zincite (OZn) (external pressure of 2 GPa) was studied in PET-OMAD-S (machine-learned potential), where its V/N equals 12 A^3/atom. Experiment gives OZn (P63mc) at ambient pressure a volume of 11.80 Å³/atom (diffraction).

Within MACE-MPA-0 (machine-learned potential), IrPd2NiGe2 (P-4m2) (+2.4% uniaxial strain along [100]) is found to have a V/N of 15 A^3/atom.

C6Cu (No. 191) was studied in PET-OMAD-S (machine-learned potential), where its V/N equals 9 A^3/atom.

Within PBE0@PBE, In3AlGa2N6 (P31m) is found to have a computed lowest direct bandgap of 2.268 eV.

ordered Zr0.5Ti0.5Cl4 (No. 3) ((001) in-plane biaxial strain of +1.5%) was studied in hybrid DFT (HSE06), where its computed E_gap equals 3.7 eV.

PtNiCu6 (P4/mmm) was studied in PET-OMat-S (machine-learned potential), where its V/N equals 12 A^3/atom.

An ultrathin sheet of CdSSeSn (using the SnGeSSe cell parameters) was studied in DFT (LDA), where its near-Fermi-level density of states (DOS, window half-width ≈ 0.2 eV) equals 0.131 states/eV per atom.

Within CHGNet 0.3.0 (machine-learned potential), LiAg3Cl4 (P-43m) (-2% biaxial strain in the (001) plane) is found to have a strain-induced change in total energy of -0.065 meV per atom and an average in-plane normal stress (+ tensile, − compressive) of -0.004 GPa.

BiLi2NbO6 (No. 146) was studied in SevenNet-0 (machine-learned potential), where its C44 equals 12.38 GPa, its VRH Poisson's ratio equals 0.337, its longitudinal wave speed cL in a polycrystal equals 4.153 km s⁻¹, its isotropic aggregate VS equals 2.058 km s⁻¹ and its θD^el equals 297.1 K.

Zr2S3Se (P3m1) was studied in HSE06@PBE, where its computed E_gap equals 1.3 eV.

Within DFT (PBE), O6ReW (No. 123) (initial space group P4/mmm) is found to have a near-Fermi-level density of states (DOS, window half-width ≈ 0.4 eV) of 0.167 states/eV per atom.

In2Ga2SSe3 (P3m1) (-3% biaxial strain in the (0001) plane) was studied in hybrid DFT (HSE06), where its computed E_gap equals 2.0 eV.